Simulation summary

Compound  Symmetry  Case  Functional  Remark  Result  lab value
CaMgLaGa  F-43m  -  DFT-r2SCAN  -  formation energy -0.4 eV per atom  -
AgSSeY  R3m  -  DFT-HSE06  without LO-TO splitting  highest optical phonon frequency at Γ 242 cm-1  -
Ag₄BaMg₂  I4/mmm  -  vdW-DF2  -  calculated bandgap energy 0.0 eV  -
CoPdNi2N  P4/mmm  -  DFT-PBEsol  not the ground state  formation energy 0.0 eV per atom  -
Co2MoSi3  P-4m2  -  MVS  -  density of states within about 0.2 eV of the Fermi energy 0.031 states/eV per atom  -
AuSeO3  P-1  -  rVV10  -  lowest Γ-point phonon frequency excluding acoustic modes (imaginary reported as negative) 40.48 cm-1  -
AuBaSn  P6₃/mmc  (112̄0)-plane biaxial strain: -0.75%  DFT-PBEsol  -  density of states within about 0.2 eV of the Fermi energy 1.100 states/eV per atom; E(ε) − E(0) 0.685 meV atom⁻¹; average in-plane stress (tensile positive) -0.461 GPa  -
LaO₆PZr  P312  -  DFT-PBEsol  -  bulk elastic modulus 159 GPa  -
Al₂C₂Ca  P3̄m1  -  PET-OMat-S+D3(BJ) (machine-learned potential)  -  lowest Γ-point phonon frequency excluding acoustic modes (imaginary reported as negative) 205.1 cm-1; average lattice thermal conductivity at 300 K 28.94 W/m-K; κph(300 K) perpendicular to the c axis 33.69 W/m-K; c-axis κ_lat at 300 K 19.44 W/m-K; Tr(κL)/3 at 300 K with zero isotopic mass variance 29.74 W/m-K  -
Y2HfC3  I4/mmm  -  DFT-r2SCAN  -  density 7.268 g cm⁻³; ⟨dNN⟩ 2.366 Å; lattice constant a 3.478 Å; lattice constant c 14.82 Å; mean distance d_avg of the 6 nearest atoms from the C site 2.464 Å  -
CNbRuZr  P6₃mc  -  DFT-HSE06  without LO-TO splitting  highest optical phonon frequency at Γ 600 cm-1  -
Pb₅SnTe₆  P3̄m1  -  DD-r2SCANH  -  calculated bandgap energy 1.0 eV  -
AuIn₄Ni  P4/mmm  -  DFT-r2SCAN  -  room-temperature resistivity 7 μΩ cm  -
PdSn₂  Pnnm  -  DFT-r2SCAN  -  volume per atom 23 Å3/atom  PdSn2 (I41/acd): volume = 21.37 Å³/atom (diffraction)
Al₃GaSe₆  Cm  -  DFT-HSE06  -  hole effective mass (harmonic mean over directions) 0.555 m_e; alloy formation enthalpy from the I41md parent compounds Ga₂Se₃ and Al₂Se₃ 0.974 meV atom⁻¹  -
Pd2PtSn  P4/mmm  -4.5% biaxial strain in the (001) plane, other dimensions held  HISS  -  calculated bandgap energy 0.0 eV  -